Compound  Space group  Theory  Remark  Static k value  experiment
α-aluminum(III) oxide  R-3c  revPBE  -  11.3  static permittivity = 9.4 (hexagonal)
gadolinium orthoaluminate perovskite  Pnma  revPBE  -  22.4  static permittivity = 19.5
CaF2  Fm-3m  revPBE  -  9.9  static permittivity = 6.79 (fluorite, at radio frequencies)
calcium aluminum niobium oxide Ca₂AlNbO₆  P2₁/c  r2SCAN+D3  -  22.5  static permittivity = 27 (ceramic, at 7.02 GHz)
(NH₄)₆Sb₄(SO₄)₃F₁₂  P3  r²SCAN  -  9.2  static permittivity = 7.6 (single crystal, along a, independent of temperature)
zinc-blende aluminum monophosphide  F-43m  BLYP  -  10.3  static permittivity = 9.8 (zincblende, 298 K)
calcite-type iron(II) carbonate  -  BLYP  -  11.9  static permittivity = 6.78 (siderite, natural mineral)
calcium metavanadate  C2/m  r2SCAN+rVV10  -  11.8  static permittivity = 10.2 (monoclinic, ceramic, microwave frequency, 95.5% dense)
brown phase BaNd₂CuO₅  -  GGA-PBE  -  26.4  static permittivity = 17.6 (ceramic, microwave frequency (GHz))
calcite calcium carbonate  R-3c  GGA-PBE  -  8.6  static permittivity = 8 (calcite)
X2 phase yttrium oxyorthosilicate  -  HSE06  -  10.8  static permittivity = 10.96 (middle principal value, infrared generalized ellipsometry)
CaTe₂O₅  P2₁/c  GGA-PBEsol  -  13.2  CaTe2O5 (phase not stated): static permittivity = 19.3 (ceramic, at 10 GHz)
CdI2-type cobaltous bromide  -  revPBE+D3  D3 may have made this false  10.1  -
orthorhombic diantimony trisulfide  -  PBE+D3  -  74.8  static permittivity = 180 (stibnite, along c, 298 K, eps33, at 1 kHz)
rutile zinc(II) fluoride  P4₂/mnm  r2SCAN+rVV10  -  7.5  -
wolframite-type manganese(II) molybdate  -  HSEsol  -  16.8  MnMoO4 (C2/m): static permittivity = 9.32 (polycrystal, 97% dense, microwave dielectric measurement)
α-caesium chloride  Pm-3m  r2SCANh  -  7.3  static permittivity = 7.2
wurtzite beryllium monoxide  -  r2SCANh  -  6.9  static permittivity = 6.8 (ceramic, at 1 MHz)
calciotantite (CaTa₄O₁₁)  -  HSEsol  -  32.4  static permittivity = 52.3 (along c, LCR meter)
tetragonal BaO2  I4/mmm  PBE+D3  -  16.6  static permittivity = 10.7 (298 K, at 2 MHz)
B1 rubidium fluoride  -  GGA-PBEsol  -  7.0  static permittivity = 6.5 (NaCl structure, 300 K)
ErFeO3  Pnma  revPBE  -  53.6  -
rutile magnesium difluoride  P4₂/mnm  RPBE  -  6.0  static permittivity = 5.5
bismuth magnesium vanadium oxide BiMg₂VO₆  Pnma  PBE+U  -  13.1  -
rock-salt RbI  Fm-3m  HSEsol  -  5.1  static permittivity = 4.91 (NaCl type)
α-tellurium(IV) oxide  -  LDA  -  27.0  static permittivity = 23.4 (single crystal, 298 K)
diopside (calcium magnesium disilicate)  -  GGA-PBE  -  8.8  static permittivity = 7.16 (diopside, 60 Hz, 250 mesh powder in liquid, powder in dielectric liquid)
chalcopyrite-type zinc germanium diphosphide  -  r2SCAN+D4  -  12.1  static permittivity = 11.48 (chalcopyrite)
neodymium dititanate  P2₁  GGA-PBEsol  -  37.4  static permittivity = 36 (ceramic, microwave frequency)
magnesite (magnesium carbonate)  -  r²SCAN  -  6.5  static permittivity = 8.1 (291 K, at 0.2 MHz)
bismuth orthosilicate  I-43d  r²SCAN  -  15.6  static permittivity = 13.7 (eulytite, single crystal, 298 K)
bismuth orthotantalate  Pnna  r2SCANh  -  53.8  BiTaO4 (phase not stated): static permittivity = 43.5 (ceramic, at microwave frequency)